compound & symmetry & system & functional & calculated band-gap energy [eV] & observed \\
\hline
ZnHfO3 & R3c & - & HSE06@PBE & 5.44 & - \\
Tl2TaNbO6 & P4/mmm & +2% uniaxial strain along [110] & r2SCAN & 0.23 & - \\
antifluorite lithium oxide & - & - & HSE06@PBE & 6.68 & band gap = 8.0 eV \\
WSSe & - & sheet, +0.5% biaxial strain in its plane & HSE06@PBE & 2.22 & - \\